DFT results

Q: What does r²SCAN give for HfTl4S4 [P-1, triclinic]?
A: The electronic permittivity by r2SCAN is 8.90.

Q: What does r²SCAN give for Zn3HgO4 [C2, monoclinic]?
A: The electronic permittivity by r2SCAN is 5.08.

Task: estimate the r²SCAN result for Ti2Pb2K2O7 [P-3, trigonal].
Answer: electronic permittivity by r2SCAN 3.65

Q: What does r²SCAN give for CuBiPbO2S [P4/nmm, tetragonal]?
A: The electronic permittivity by r2SCAN is 9.10.

Q: What does r²SCAN give for BaSrZrNbO6 [R-3]?
A: The electronic permittivity by r2SCAN is 5.03.

Task: estimate the r²SCAN result for TaSrRb2O3N [Pc, monoclinic].
Answer: electronic permittivity by r2SCAN 3.68

Task: estimate the r²SCAN result for WMoO6 [Pmn21].
Answer: electronic permittivity by r2SCAN 5.14

Q: What does r²SCAN give for chalcopyrite copper gallium selenide?
A: The electronic permittivity by r2SCAN is 9.58.
In experiments on it, the electronic permittivity is 7.3 (298 K, from refractive index squared).

Task: estimate the r²SCAN result for InMg2AgS4 [Cm, monoclinic].
Answer: electronic permittivity by r2SCAN 4.96

Q: What does r²SCAN give for AgCu2TaS4 [P-42m]?
A: The electronic permittivity by r2SCAN is 5.30.

Q: What does r²SCAN give for K2ZnSb(SH)S3 [P-1]?
A: The electronic permittivity by r2SCAN is 4.15.

Task: estimate the r²SCAN result for Na3Mg2TaO6 [C2/m].
Answer: electronic permittivity by r2SCAN 3.20

Task: estimate the r²SCAN result for CuAu-I ordered GaInAs2 [P-4m2, tetragonal].
Answer: electronic permittivity by r2SCAN 12.61

Q: What does r²SCAN give for ZnMgO2 [Cmmm, orthorhombic]?
A: The electronic permittivity by r2SCAN is 3.29.

Task: estimate the r²SCAN result for h-magnesia.
Answer: electronic permittivity by r2SCAN 2.82
Experiment gives MgO (rocksalt, Fm-3m) an electronic permittivity of 2.95 (single crystal, 295 K, infrared reflectance).

Q: What does r²SCAN give for Cd3MgSb8Si2Br16 [P3m1, trigonal]?
A: The electronic permittivity by r2SCAN is 5.41.

Q: What does r²SCAN give for Sn11Ti4TeO32 [Fmmm, orthorhombic]?
A: The electronic permittivity by r2SCAN is 4.98.

Task: estimate the r²SCAN result for TlIn2(BO3)3 [C2/c].
Answer: electronic permittivity by r2SCAN 3.73

Task: estimate the r²SCAN result for W8Hg3Se16 [P-3m1, trigonal].
Answer: electronic permittivity by r2SCAN 11.60

Task: estimate the r²SCAN result for DyLiO2 [P2_1/c, monoclinic].
Answer: electronic permittivity by r2SCAN 3.49

Q: What does r²SCAN give for SnCa4Se2S3 [P4/nmm, tetragonal]?
A: The electronic permittivity by r2SCAN is 11.06.

Q: What does r²SCAN give for Ag2MoO4 [Fd-3m]?
A: The electronic permittivity by r2SCAN is 4.81.

Task: estimate the r²SCAN result for Lu2O4 [C2/m, monoclinic].
Answer: electronic permittivity by r2SCAN 3.97

Task: estimate the r²SCAN result for BaGaBO3F2 [P6_3/m, hexagonal].
Answer: electronic permittivity by r2SCAN 2.83